PbPo6Te2 [R-3] was studied in DFT (r2SCAN), where its magnetic moment equals 0.00 Bohr magnetons per atom.

Within r²SCAN+rVV10, vacancy-ordered double perovskite TiCs₂Br₆ is found to have a calculated band gap Eg of 1.79 eV. Experimentally, it has a band gap of 1.78 eV (indirect).

Within DFT (r2SCAN), TiBeO₃ [Cc] is found to have a calculated band gap Eg of 4.04 eV.

AuCs₂Cl₆ [Cmmm] was studied in DFT (r2SCAN), where its current spin polarization (I_maj − I_min)/(I_maj + I_min) equals 0.0 %, its ωp,min over all directions equals 0.25 eV, its largest r2SCAN plasma frequency ωp over all directions equals 3.60 eV, its ρλ equals 112.3 10⁻¹⁶ Ω m², its resistivity × electron MFP, best axis equals 37.8 10⁻¹⁶ Ω m² and its rms electron velocity at the Fermi level equals 10.00 10⁵ m/s.

Cs3Cd2I2Br5 [I4/mmm] was studied in HSE06, on the structure from r²SCAN+rVV10, where its ion-clamped dielectric constant from the HSE06 hybrid functional equals 3.48.

LuRbCs₂F₆ [P2₁/c] was studied in DFT (r2SCAN), where its magnetic moment equals 0.00 Bohr magnetons per atom.

Within PBEsol, quasi-harmonic to first order, Li4MgP2 [R3m] is found to have a direction-averaged linear CTE at 300 K from PBEsol of 24.4 ppm/K, an average Grüneisen parameter at 300 K (PBEsol) of 1.47 and a PBEsol thermal pressure coefficient at 300 K of 3.40 MPa/K.

AuK₃SO₄ [P4̄3m] was studied in hybrid DFT (HSE06), where its calculated band gap Eg equals 4.22 eV.

Within PBE0, LiF [Fm-3m] is found to have a calculated direct gap Eg^dir of 12.29 eV and a ρ of 2.67 g/cm³. When LiF (Fm-3m) is measured, the band gap is 13.6 eV (direct) and the density is 2601 kg/m³ (298 K).

Mg₁₁Sr₄Li₅P₄ [P4/nmm] was studied in r²SCAN, for the best-conducting or the mean polarisation (remark: above a zero of ε1 at 4.74 eV that is too damped to count), where its first plasmon energy Ep (best-conducting or mean polarisation) equals 12.63 eV.

Within r²SCAN+rVV10, NbI₅Cl₆ [P1̄] is found to have a magnetic moment of 0.00 Bohr magnetons per atom.

NbGa₃Ra₃Si₂O₁₄ [P321] was studied in r²SCAN, of the electrons alone, at long wavelengths, where its refractive index equals 1.844 and its birefringence equals 0.054.

Within DFT (r2SCAN), Be₃Co₂Lu [P6/mmm] is found to have an E_f of -0.18 eV/atom.

Within hybrid DFT (HSE06), LiLa₂O₆P [C2] is found to have a calculated direct gap Eg^dir of 6.48 eV.

HfMgN₂ [R3̄m] was studied in a calculation of effective masses (r²SCAN on HSE06's structure, without spin-orbit coupling), where its r²SCAN mean hole effective mass mh* equals 0.80 mₑ, its electron DOS mass equals 0.98 mₑ, its lightest principal electron mass equals 0.36 mₑ, its maximum directional electron effective mass equals 0.41 mₑ, its energy separation to the next conduction band at the CBM equals 5.00 eV and its density of states effective mass of holes mdh equals 1.66 mₑ.

CuDyTl₂Se₃ [R3m] was studied in hybrid DFT (HSE06) (remark: 4f levels left out), where its calculated band gap Eg equals 0.94 eV.

epsilon-SnAg₃ [Pmmn] was studied in DFT (r2SCAN), where its bulk modulus B0 equals 90 GPa.

Ba2SeCl2 [P-3m1] was studied in an optimally tuned hybrid (PBE-based, with a spin-orbit correction), where its calculated smallest vertical gap minus fundamental gap at the optimally tuned hybrid level equals 0.13 eV.

Within r²SCAN+rVV10, harmonic, NO₂H₄F₅ [I4̄] is found to have a r2SCAN wavenumber of the lowest Γ-point optical phonon (negative when imaginary) of 70 1/cm, a r2SCAN frequency of the highest-lying Γ phonon before the LO-TO correction of 3429 1/cm, a softest cell-doubling zone-boundary phonon in r2SCAN (imaginary frequencies given as negative) of 37 1/cm, a highest lattice vibrational frequency from the r2SCAN meta-GGA of 3455 1/cm, a phonon DOS centroid (r2SCAN) of 777 1/cm and a high-to-low edge ratio of the lowest-lying vibrational band gap at the r2SCAN level (1 if no gap opens) of 1.05.

The (001) surface of ScNiSi2 [Cmcm] (no spin) was studied in DFT (r2SCAN), where its electron work function equals 4.44 eV.

Zn₂Se₇ [C2] was studied in r²SCAN+rVV10, where its mean atomic volume equals 24.9 Å3/atom.

ordered Rb₀.₅Li₀.₅Cl [P3₁21] was studied in DFT (r2SCAN), where its hydrostatic piezoelectric strain constant equals 0.0 pC/N, its largest shear piezoelectric strain constant equals 48.8 pC/N and its highest piezoelectric coupling k² for thickness-shear vibration equals 21.1 %.

PbCl2-type ThS2 [Pnma] was studied in time-dependent r²SCAN, where its TDDFT principal electron energy-loss peak position equals 27.3 eV.

Within DFT (r2SCAN), Ni₄Lu₃Ca₅ [Pmm2] is found to have a calculated band gap Eg of 0.00 eV.

Within DFT (PBEsol), W₂TiB₄ [Immm] is found to have a magnetic moment of 0.00 Bohr magnetons per atom.

Within DFT (r2SCAN), WK₂O₄ [C2/m] is found to have an electronic contribution to the dielectric constant of 2.53, a lowest Γ-point optical vibrational wavenumber of 36 1/cm and an ω_max(Γ) with LO–TO splitting of 942 1/cm.

PtV₇ [Pm3̄] was studied in DFT (r2SCAN), where its magnetic moment equals 0.00 Bohr magnetons per atom.

Within DFT (r2SCAN), AuBa₃ [R3̄m] is found to have an E_f of -0.39 eV/atom.

Within rev-vdW-DF2, RuTh₂I₂ [P3̄m1] is found to have an E_f of -0.95 eV/atom.

Within r²SCAN+rVV10, InSiHS [P-3m1] is found to have a calculated direct gap Eg^dir of 1.01 eV.

ZnC₂O₄ [P2₁/c] was studied in r²SCAN+rVV10, where its E_f equals -1.37 eV/atom. When ZnC2O4 (P21/c) is measured, the formation enthalpy is -984.7 kJ/mol (powder).

Within r²SCAN+rVV10, tetragonal SrCsCl₃ is found to have an E_f of -2.69 eV/atom.